First-principles data

| Crystal | Space group | Functional | Computed electronic band gap [eV] | experiment |
|---|---|---|---|---|
| triclinic N2H8SnP4O13 | No. 2 | HSE06 | 6.30 | - |
| tetragonal Ti2ZrScSb2 | No. 107 | r²SCAN | 0.00 | - |
| orthorhombic Al4PdBa | No. 51 | r²SCAN | 0.00 | - |
| orthorhombic TlRbF4 | No. 57 | HSE06 | 4.54 | - |
| triclinic Ni(UO2)2(AsO4)2·12H2O | No. 2 | HSE06 | 4.22 | - |
| orthorhombic AuKSe5 | No. 72 | HSE06 | 1.78 | - |
| C7H10CoN2O11 | P-1 | HSE06 | 2.48 | - |
| orthorhombic CrK5O4F2 | No. 38 | HSE06 | 2.45 | - |
| orthorhombic Ga5Pd6Mn | No. 65 | r²SCAN | 0.00 | - |
| InMoF6 | R-3 | HSE06 | 3.48 | - |
| monoclinic PuCs4F7 | No. 12 | HSE06 | 3.27 | - |
| monoclinic La6GeSe3S2 | No. 12 | HSE06 | 0.00 | - |
| cubic AlMn4CuSe8 | No. 216 | HSE06 | 0.00 | - |
| Li2CuF6 | Pnnm | HSE06 | 2.17 | - |
| tetragonal AlNi6As | No. 123 | HSE06 | 0.00 | - |
| triclinic C20H10N4O2 | No. 2 | HSE06 | 1.83 | - |
| Ag2Mo2O7 | P-1 | HSE06 | 3.09 | band gap = 2.63 eV (diffuse reflectance) |
| C10H20Br2GeS4 | P2/c | HSE06 | 3.68 | - |
| cubic GaIr | No. 198 | r²SCAN | 0.00 | - |
| monoclinic CrCuFrTe3 | No. 11 | HSE06 | 0.00 | - |
| monoclinic IrPdBr6 | No. 12 | r²SCAN+rVV10 | 0.00 | - |
| BaYPdSe3 | Pnma | HSE06 | 0.00 | - |
| trigonal AcLi3P2 | No. 164 | HSE06 | 1.26 | - |
| monoclinic TlRb2CsCl4 | No. 10 | HSE06 | 5.12 | - |